GaGeMo in P6₁22; r2SCAN; formation enthalpy -0.1 eV atom⁻¹
rock-salt PbTe in Fm-3m; r²SCAN+rVV10; formation enthalpy -0.5 eV atom⁻¹ [expt.: formation enthalpy -70.2 kJ/mol, or -0.364 eV/atom (NaCl type (B1), 298 K)]
A15 triniobium aluminide; r2SCAN; formation enthalpy -0.2 eV atom⁻¹ [expt.: formation enthalpy -77 kJ/mol (powder, 298 K, Knudsen effusion vapour pressure)]
Ag₁₀AuO₁₆P₄Tc in I4̄; r2SCAN; formation enthalpy -1.2 eV atom⁻¹
Bi₂O₇Sr₂ in Imma; HSE06; formation enthalpy -1.7 eV atom⁻¹
RbSnTe₂ in I4̄2m; r²SCAN+rVV10; formation enthalpy -0.7 eV atom⁻¹
Al₁₂Hf₃₅N₂₅ in C2/m; r2SCAN; formation enthalpy -1.4 eV atom⁻¹
TiGe6NbMoF24 in P1; r²SCAN+U+rVV10; formation enthalpy -2.7 eV atom⁻¹
bismuth thioiodide in P3̄m1; rev-vdW-DF2; formation enthalpy -0.4 eV atom⁻¹ [expt.: BiSI (Pnma): formation enthalpy -121.7 kJ/mol (powder, 298 K, EMF of concentration cells)]
In₆Li₆Mg₆SeTe₁₇ in P1; HSEsol; formation enthalpy -0.8 eV atom⁻¹
Co₄Fe₂Pt₉Sc in P4/mmm; r2SCAN; formation enthalpy -0.4 eV atom⁻¹
ZnB6N6 in P-62m; r²SCANh; formation enthalpy -1.2 eV atom⁻¹
La7Rh6 in P63/m; r2SCAN; formation enthalpy -0.8 eV atom⁻¹
tricarbon disulfide in Cmce; r²SCAN+rVV10; formation enthalpy 0.7 eV atom⁻¹
Hg₇Te in P4̄m2; r²SCAN+rVV10; formation enthalpy 0.0 eV atom⁻¹
Ca₄O₂₀Tc₅ in I4₁/a; r2SCAN; formation enthalpy -2.1 eV atom⁻¹
ScTe3 in P-3m1; r²SCAN+D4; formation enthalpy -0.8 eV atom⁻¹
InSb₂Se₆ in P3̄1m; r²SCAN+rVV10; formation enthalpy -0.3 eV atom⁻¹
Mg₄O₉V₂ in P3̄c1; r2SCAN; formation enthalpy -2.8 eV atom⁻¹
AgMgAlS3 in C2221; r²SCAN+rVV10; formation enthalpy -1.1 eV atom⁻¹
Cd₈K₁₆Te₁₅ in C2; r²SCAN+rVV10; formation enthalpy -1.0 eV atom⁻¹
Mg2ZnTe3O12 in C2/m; HSE06; formation enthalpy -1.4 eV atom⁻¹
BiCa₄O₆ in R3; r²SCAN+rVV10; formation enthalpy -2.6 eV atom⁻¹
Ga₅In₃O₂₀Zn₈ in R3m; r2SCAN; formation enthalpy -1.8 eV atom⁻¹